{"formula": "SrCeO3", "sg": "P3m1", "case": "(11-20) surface, 7.7 Å film", "xc": "HSE06", "ionization energy [eV]": 5.22}
{"formula": "PbTiCl₃I₃", "sg": "P3", "case": "two-dimensional (2D) nanosheet, 2 monolayers", "xc": "LDA", "remark": "doubtful", "ionization energy [eV]": 6.43}
{"formula": "magnesium silicide (Mg₂Si)", "sg": "Fm3̄m", "case": "(1 1 0) face, 11.2 Å slab", "xc": "r2SCAN", "ionization energy [eV]": 4.08}
{"formula": "ordered Cd₀.₅Zn₀.₅O (112̄0) surface", "sg": "P3m1", "case": "8.4 Å slab", "xc": "PBEsol", "ionization energy [eV]": 5.79}
{"formula": "SnGe2S3", "sg": "P3m1", "case": "(11-20) surface, 5.8 Å film", "xc": "LAK", "ionization energy [eV]": 4.42}
{"formula": "WMoS4", "sg": "Cm", "case": "sheet, 1 layer", "xc": "PBE+D3(BJ)", "ionization energy [eV]": 5.78}
{"formula": "indium gallium antimonide (In₂GaSb₃)", "sg": "Imm2", "case": "(0 1 0) face, 6.8 Å slab", "xc": "r2SCAN+rVV10", "ionization energy [eV]": 4.70}
{"formula": "WMoS2Se2", "sg": "Cm", "case": "sheet, 1 layer", "xc": "optB88-vdW", "ionization energy [eV]": 5.69}
{"formula": "indium gallium selenide (InGa₂Se₃)", "sg": "Cm", "case": "two-dimensional (2D) nanosheet, 2 monolayers", "xc": "LDA", "remark": "doubtful", "ionization energy [eV]": 5.62}
{"formula": "ordered In₀.₅Ga₀.₂₅Al₀.₂₅N (112̄0) surface", "sg": "P3m1", "case": "8.4 Å slab", "xc": "optB88-vdW", "ionization energy [eV]": 5.59}
{"formula": "SiO₂ (1 1 0) surface", "sg": "C222₁", "case": "13.1 Å slab", "xc": "PBEsol", "ionization energy [eV]": 6.97, "observed": "SiO2 (amorphous): ionisation energy = 9.4 eV"}
{"formula": "alpha-Ga₂O₃ (0001) surface", "sg": "R3̄c", "case": "9.0 Å slab", "xc": "r2SCAN+rVV10", "ionization energy [eV]": 7.06}
{"formula": "rubidium lanthanum sulfide (RbLaS₂)", "sg": "R3̄m", "case": "(112̄0) face, 8.5 Å slab", "xc": "optB88-vdW", "ionization energy [eV]": 4.41}
{"formula": "zinc-blende AlAs", "sg": "F-43m", "case": "(110) surface, 10.1 Å film", "xc": "PBEsol+D3", "ionization energy [eV]": 5.25, "observed": "AlAs (F-43m): ionisation energy = 6 eV"}
{"formula": "beta-GaS", "sg": "P63/mmc", "case": "sheet, 3 layers", "xc": "HSE06@PBE", "ionization energy [eV]": 6.33, "observed": "GaS (P63/mmc): ionisation energy = 6.5 eV"}
{"formula": "Li₂Sr₂CTe (1 0 0) surface", "sg": "Pmn2₁", "case": "8.2 Å slab", "xc": "LDA", "ionization energy [eV]": 2.71}
{"formula": "ordered Hf₀.₅Zr₀.₅O₂ (0 0 1) surface", "sg": "P2₁/c", "case": "8.1 Å slab", "xc": "PBE", "ionization energy [eV]": 6.31}
{"formula": "polar orthorhombic ZrO₂ (1 0 0) surface", "case": "5.3 Å slab", "xc": "LDA", "ionization energy [eV]": 7.66}
{"formula": "wurtzite CuCl (101̄0) surface", "sg": "P6₃mc", "case": "9.7 Å slab", "xc": "PBE", "ionization energy [eV]": 5.38}
{"formula": "Cu2O", "sg": "Pn-3m", "case": "(111) surface, 4.9 Å film", "xc": "PBEsol", "ionization energy [eV]": 5.25, "observed": "ionisation energy = 5.54 eV (cuprite, simple cubic, (111) face, 300 K, photoemission with 6 eV laser light)"}
{"formula": "Sn3GeC4", "case": "sheet", "xc": "PBE+D3(BJ)", "ionization energy [eV]": 4.59}
{"formula": "γ-InSe", "sg": "R3m", "case": "sheet, 2 layers", "xc": "MS2", "ionization energy [eV]": 5.82}
{"formula": "ordered In₀.₅Ga₀.₅Se", "sg": "R3m", "case": "two-dimensional (2D) nanosheet, 1 layer thick", "xc": "PBE0@PBE", "remark": "doubtful", "ionization energy [eV]": 6.60}
{"formula": "B1 NaH (0 0 1) surface", "case": "21.6 Å slab", "xc": "PBEsol", "ionization energy [eV]": 4.15}
{"formula": "titanium chromium chloride (TiCrCl₆)", "sg": "R3", "case": "two-dimensional (2D) nanosheet, 2 monolayers", "xc": "rev-vdW-DF2", "ionization energy [eV]": 5.42}
{"formula": "tin sulfide (SnS)", "sg": "Pnma", "case": "(1 1 0) face, 3.8 Å slab", "xc": "WC", "ionization energy [eV]": 5.08, "observed": "SnS (Pnma): ionisation energy = 4.71 eV (single crystal, 300 K, XPS)"}
{"formula": "ordered GaTe₀.₅Se₀.₅", "sg": "P3m1", "case": "two-dimensional (2D) nanosheet, 2 monolayers", "xc": "PBE+D3(BJ)", "ionization energy [eV]": 4.94}
{"formula": "titanium oxide (TiO₂)", "sg": "Pnma", "case": "(0 1 0) face, 3.7 Å slab", "xc": "PBEsol", "ionization energy [eV]": 7.85, "observed": "TiO2 (anatase, I41/amd): ionisation energy = 7.3 eV (valence band maximum relative to vacuum)"}
{"formula": "ZnSiN₂ (112̄0) surface", "sg": "R3m", "case": "9.2 Å slab", "xc": "HSE06@PBE", "ionization energy [eV]": 6.41}
{"formula": "orthorhombic PdS₂", "sg": "Pbca", "case": "two-dimensional (2D) nanosheet, 2 monolayers", "xc": "LDA", "ionization energy [eV]": 5.49}
{"formula": "xenotime YPO4", "sg": "I41/amd", "case": "(110) surface, 7.3 Å film", "xc": "LDA", "ionization energy [eV]": 7.64}
{"formula": "thallium oxide (Tl₂O)", "sg": "R3̄m", "case": "two-dimensional (2D) nanosheet, 1 layer thick", "xc": "PBEsol+D3(BJ)", "ionization energy [eV]": 4.68}